Q: What does revPBE+D3 give for A15 V3Ir (Pm-3n)?
A: The formation energy is -0.5 eV/atom.

Task: estimate the r²SCAN+D4 result for Mn7SiO12 (I41/acd).
Answer: formation energy -2.3 eV/atom
As measured, Mn7SiO12 (I41/acd) has a formation enthalpy of -4261 kJ/mol (braunite, powder, 298.15 K, phase equilibrium with third-law analysis).

Q: What does revPBE give for B33 ZrPd?
A: The formation energy is -0.6 eV/atom.
As measured, ZrPd (Cm) has a formation enthalpy of -122.6 kJ/mol, or -0.6353 eV/atom (high-temperature mixing calorimetry at 1400 K).

Q: What does PBEsol give for calcium zinc nitride (CaZn2N2) (P-3m1)?
A: The formation energy is -0.5 eV/atom.

Task: estimate the revTPSS result for Cs2Cd3Te4 (Ibam).
Answer: formation energy -0.7 eV/atom

Q: What does BEEF-vdW give for wurtzite-stannite Cu2CdGeS4 (Pmn21)?
A: The formation energy is -0.4 eV/atom.

Task: estimate the r²SCAN0 result for K3Ta2AsS11 (Cc).
Answer: formation energy -1.0 eV/atom

Task: estimate the MS2 result for intermetallic Pd3Pb (Pm-3m).
Answer: formation energy -0.3 eV/atom
Measurements on it find a formation enthalpy of -118.4 kJ/mol (high-temperature direct synthesis calorimetry).

Task: estimate the r²SCANh result for weissbergite (TlSbS2) (P-1).
Answer: formation energy -0.4 eV/atom

Q: What does PBEsol give for cesium tin iodide (Cs2SnI6) (Fm-3m)?
A: The formation energy is -0.9 eV/atom.

Q: What does r²SCAN+D3 give for Y-124 (Ba2YCu4O8)?
A: The formation energy is -1.9 eV/atom.

Task: estimate the PBE0 result for spinel ZnCo2O4.
Answer: formation energy -1.5 eV/atom

Q: What does PET-MAD (a learned potential that was trained on r²SCAN), at its own relaxed structure and not DFT's give for tetragonal SrC2?
A: The formation energy is -0.1 eV/atom.
In experiments on it, the formation enthalpy is -18 kcal/mol (298 K).

Q: What does RPBE give for barium lanthanum zinc oxide (BaLa2ZnO5) (I4/mcm)?
A: The formation energy is -2.6 eV/atom.

Q: What does r²SCAN+rVV10 give for rock-salt LiCl (Fm-3m)?
A: The formation energy is -2.1 eV/atom.
When it is measured, the formation enthalpy is -97.7 kcal/mol (single crystal, 298 K).

Q: What does rVV10 give for iron aluminum silicide (Fe3Al2Si4) (Cmcm)?
A: The formation energy is -0.3 eV/atom.

Task: estimate the vdW-DF3-opt2 result for manganese tantalum oxide (Mn3Ta2O8) (I4_1/a).
Answer: formation energy -2.3 eV/atom

Task: estimate the PBE+U result for Cr2SiO4 (Fddd).
Answer: formation energy -2.5 eV/atom

Q: What does r²SCAN-L give for rock-salt BaSe (Fm-3m)?
A: The formation energy is -2.3 eV/atom.
As measured, it has a formation enthalpy of -89 kcal/mol (298.15 K).

Task: estimate the optB88-vdW result for tetragonal Mn2Sb (P4/nmm).
Answer: formation energy 0.1 eV/atom
In experiments on it, the formation enthalpy is -27.6 kJ/mol (powder, 298 K, high-temperature direct synthesis calorimetry).

Task: estimate the PBE result for L21 Cu2MnAl.
Answer: formation energy -0.1 eV/atom

Q: What does revPBE+D3 give for uranium boride (UB4) (P4/mbm)?
A: The formation energy is -0.5 eV/atom.
In the lab, it shows a formation enthalpy of -245.6 kJ/mol (298 K).

Task: estimate the LDA result for orthorhombic LaInO3.
Answer: formation energy -2.8 eV/atom

Task: estimate the optB88-vdW result for A15 Cr3Ga.
Answer: formation energy 0.0 eV/atom
When it is measured, the formation enthalpy is -47.1 kJ/mol (give or take 0.019, by high-temperature direct synthesis calorimetry).

Q: What does HSE06 give for PbCuAsS3 (Pmn2_1)?
A: The formation energy is -0.4 eV/atom.

Task: estimate the PBEsol result for tetragonal U3Si.
Answer: formation energy -0.2 eV/atom
In experiments on it, the formation enthalpy is -22 kcal/mol (298 K).

Task: estimate the r²SCAN result for spinel MnFe2O4.
Answer: formation energy -1.8 eV/atom
Measurements on it find a formation enthalpy of -1230 kJ/mol (298 K, thermochemical tables).

Q: What does optB88-vdW give for A15 Nb3Al (Pm-3n)?
A: The formation energy is -0.2 eV/atom.
Experimentally, it has a formation enthalpy of -77 kJ/mol (powder, 298 K, Knudsen effusion vapour pressure).

Task: estimate the RPBE result for NaH3Se2O6 (P2_1/c) (remark: it relaxed far from the starting structure).
Answer: formation energy -0.9 eV/atom
In experiments on it, the formation enthalpy is -1316.6 kJ/mol (single crystal, 298.15 K, solution/reaction calorimetry).

Task: estimate the vdW-DF2 result for α-FeP4.
Answer: formation energy -0.2 eV/atom

Task: estimate the vdW-DF2 result for tetragonal BiOBr (P4/nmm).
Answer: formation energy -1.2 eV/atom
As measured, it has a formation enthalpy of -297 kJ/mol, or -1.03 eV/atom.

Q: What does HSE06 give for LBO (LiB3O5) (Pna2_1)?
A: The formation energy is -2.5 eV/atom.
Measurements on it find a formation enthalpy of -2335.9 kJ/mol, or -2.69 eV/atom (orthorhombic, 298 K).